Calculated properties

crystal & space group & case & measured & theory & remark & result \\
\hline
LiPCrO$_4$ & No. 62 & - & - & PBE+U & - & E$_f$ -2.57 eV per atom \\
InGa3Sb4 & R3m & - & - & MACE-MPA-0 (machine-learned potential) & - & volume 31.4 A^3/atom \\
InGaS2 & P-6m2 & - & - & MACE-MPA-0+D3(BJ) (machine-learned potential) & - & bulk modulus B 24 GPa \\
Si$_2$CGe & No. 31 & +0.75% isotropic strain within the (001) plane & - & GGA-PBEsol & - & maximum first-shell C–neighbour separation r$_{max}$ 1.989 angstrom; strain perpendicular to the (001) plane -0.626 % \\
NbRu$_2$Al intermetallic & No. 225 & - & volume = 14.43 Å³/atom (diffraction) & GGA-PBEsol & - & volume 14.3 A^3/atom \\
ordered ZnS$_{0.25}$Se$_{0.5}$Te$_{0.25}$ & No. 156 & +1.6% isotropic strain within the (0001) plane & - & HSE06@PBE & - & computed smallest direct gap 1.240 eV \\
SrB6 & Pm-3m & -0.8% uniaxial strain along [110] & - & GGA-PBEsol & - & lowest zone-centre optic mode frequency (negative when imaginary) 157.1 1/cm \\
vanadium tungsten oxide (VWO$_5$) & No. 107 & at the lattice parameters of ZrWO$_5$ & - & LDA & - & nearest-neighbor distance averaged over all atoms 1.892 angstrom; average V-site bond length (5 nearest neighbors) 1.924 angstrom \\
PbGeSi$_{14}$ & No. 111 & +2% isotropic strain within the (100) plane & - & PET-MAD-S 1.6 (machine-learned potential) & - & volume 21.8 A^3/atom \\
PdCo2NiO4 & P2/m & -0.75% biaxial strain in the (100) plane & - & CHGNet 0.3.0 (machine-learned potential) & - & volume 10.4 A^3/atom \\
magnesium cadmium cobalt oxide (Mg$_2$CdCo$_3$O$_6$) & No. 156 & - & - & GGA-PBE & - & magnetic moment per atom 0.75 Bohr magnetons per atom \\
ordered Ge$_{0.75}$Si$_{0.25}$O$_2$ & No. 65 & - & - & GGA-PBE & - & lowest zone-centre optic mode frequency (negative when imaginary) 168.9 1/cm; average high-frequency dielectric constant 4.226; static refractive index n(0) averaged over directions 2.056 \\
Mn$_3$Co$_2$Ni intermetallic & No. 123 & - & - & GGA-PBE & - & electronic density of states near the Fermi level (within about 0.2 eV) 0.781 states/eV per atom; spin polarization near the Fermi level 60.65 %; largest local magnetic moment (spin contribution) 3.276 μ_B \\
TiMoCo$_4$ intermetallic & No. 216 & - & - & LDA & - & electronic density of states near the Fermi level (within about 0.2 eV) 1.672 states/eV per atom \\
titanium molybdenum nitride (TiMoN) & No. 119 & - & - & GGA-PBE & - & electronic density of states near the Fermi level (within about 0.4 eV) 0.600 states/eV per atom \\
cobalt nickel silicide (CoNiSi$_4$) & No. 123 & -1.6% axial strain in the [100] direction & - & GFN1-xTB (tight binding) & - & strain energy E$_s$ 0.587 meV/atom; stress along the uniaxial loading direction (positive for tension) -1.286 GPa \\
cobalt nickel silicide (Co$_3$Ni$_2$Si$_{10}$) & No. 12 & - & - & GFN1-xTB (tight binding) & - & lowest zone-centre optic mode frequency (negative when imaginary) 32.78 1/cm \\
Zn3SeTe2 & Imm2 & - & - & LDA & - & transverse wave speed c$_T$ in a polycrystalline solid 2.057 km/s; Debye temperature Θ$_D$ from the average sound velocity 231.3 K \\
ReNbS$_3$Se & No. 156 & - & - & GGA-PBE & - & electronic density of states near the Fermi level (within about 0.2 eV) 0.755 states/eV per atom \\
indium telluride (InTe) & No. 160 & - & InTe (I4/mcm): bulk modulus = 28.7 GPa (high-pressure diffraction) & PBE+D3(BJ) & - & bulk modulus B 24 GPa \\
alpha-HgI$_2$ & No. 137 & +2.4% isotropic strain within the (001) plane & - & PBE+D3(BJ) & - & strain perpendicular to the (001) plane -3.501 % \\
ordered In$_{0.5}$Ga$_{0.5}$Sb & No. 156 & - & - & LDA & - & lowest zone-centre optic mode frequency (negative when imaginary) 32.19 1/cm \\
ReSeO$_6$ & No. 191 & under an applied pressure of 1.5 GPa & - & LDA & - & change in cell volume -1.160 % \\
PdNiAg2 & Pmmm & - & - & r²SCAN & doubtful & electronic density of states near the Fermi level (within about 0.2 eV) 0.705 states/eV per atom; spin polarization near the Fermi level -57.22 % \\